Computed values

At the DFT-HSE06 level, CuFr₂I₆Tl (Fm-3m, #225) shows a calculated band gap including spin-orbit coupling of 0.00 eV.

According to DFT-r2SCAN, Ba₂IrRh₃Sn₄ (P-4m2, #115) has a calculated band gap including spin-orbit coupling of 0.00 eV.

At the DFT-r2SCAN level, PdRh₂W (Pmmn, #59) shows a calculated band gap including spin-orbit coupling of 0.00 eV.

At the DFT-r2SCAN level, Cu₃MnPt₄ (I4/mmm, #139) shows a calculated band gap including spin-orbit coupling of 0.00 eV.

According to DFT-HSE06, BiS (Cm) has a calculated band gap including spin-orbit coupling of 0.00 eV.

According to DFT-HSE06, PPt₃Y (I4mm, #107) has a calculated band gap including spin-orbit coupling of 0.00 eV.

According to DFT-r2SCAN, F₆LiPt (P-31c, #163) has a calculated band gap including spin-orbit coupling of 0.13 eV.

According to DFT-r2SCAN, LaNiSn (P-62m, #189) has a calculated band gap including spin-orbit coupling of 0.00 eV. Measurements on LaNiSn (Pnma) find a band gap of 0 eV (a metal, no gap).

According to DFT-r2SCAN, AuCuInTi (F-43m, #216) has a calculated band gap including spin-orbit coupling of 0.00 eV.

According to DFT-r2SCAN, A15 BiNb₃ has a calculated band gap including spin-orbit coupling of 0.00 eV. When BiNb3 (Pm-3n) is measured, the band gap is 0 eV (A15, a metal, no gap).

According to DFT-r2SCAN, AuPd₆Zn₃ (P2₁/m, #11) has a calculated band gap including spin-orbit coupling of 0.00 eV.

According to DFT-r2SCAN, Ca4Pt2AgAu (R-3m) has a calculated band gap including spin-orbit coupling of 0.00 eV.

According to DFT-r2SCAN, AlCaIrSi₂ (I-4m2, #119) has a calculated band gap including spin-orbit coupling of 0.00 eV.

According to r²SCAN+rVV10, Sn5Po6 (C2/m) has a calculated band gap including spin-orbit coupling of 0.00 eV.

At the DFT-HSE06 level, SbScSe (P4/nmm, #129) shows a calculated band gap including spin-orbit coupling of 0.00 eV.

According to DFT-r2SCAN, Pt₃Sc₂Y (P4/mmm, #123) has a calculated band gap including spin-orbit coupling of 0.00 eV.